Simulation summary

zinc-blende SiC; LDA; electronic dielectric constant: 6.92; vs experiment: electronic permittivity 6.38 (3C, 298 K)
NaCeP2Se6 (space group P21/c), at the r2SCAN+rVV10 geometry; r2SCAN0; theoretical bandgap: 3.82 eV
double perovskite Sr2CaWO6 (space group P21/c), r2SCAN-optimized structure; QSGW with the vertex; theoretical min. direct gap: 6.07 eV; vs experiment: optical gap 3.6 eV (at room temperature, from the onset of optical absorption)
BaNd2CuO5 (space group P4/mbm); B3LYP (remark: 4f moments left out); spin moment per Cu atom: 0.65 μ_B
monoclinic KLuW2O8; PBEsol (remark: the highest of several in any direction); zone-centre longitudinal optic mode frequency: 924 cm^-1
PbCl2-type ThS2; PET-OMat (a learned potential that was trained on PBE), at its own relaxed structure and not DFT's; V/N: 22.6 Å³ per atom; vs experiment: volume 22.25 Å³/atom (diffraction)
Cu2CoSnS4 (space group I-42m); AM05 (remark: without LO-TO splitting); highest optical phonon frequency at Γ: 330 cm^-1
C11b MoSi2; revTPSS; elastic constant C33: 538 GPa; elastic constant C44: 212 GPa; elastic constant C66: 210 GPa; vs experiment: C33 514.5 GPa, C44 204.2 GPa, C66 193.6 GPa
ε-FeSi (space group P213); PBE; elastic constant C33: 384 GPa; elastic constant C44: 155 GPa; elastic constant C66: 155 GPa; vs experiment: C44 125.2 GPa (single crystal, 300 K)
BaIn2O4 (space group P21/c); BLYP; lattice constant a: 10.693 Å; unit-cell parameter b: 5.992 Å; c lattice constant: 14.884 Å; unit-cell angle β: 110.35 degrees
rock-salt EuS (space group Fm-3m); rVV10 (remark: the same as without the splitting, since it is a metal in rVV10); ω_max(Γ) with LO-TO splitting: 207 cm^-1; vs experiment: zone-centre LO phonon 266.5 cm⁻¹ (cubic, IR measurement)
TmNi2B2C (space group I4/mmm); revPBE+D3; longitudinal sound speed c_l: 6.00 km s⁻¹; S-wave velocity V_S: 3.06 km s⁻¹; θ_D: 461 K; vs experiment: TmNi2B2C (phase not stated): Debye temperature 320 K (1.5 to 400 K, calorimetric, specific heat)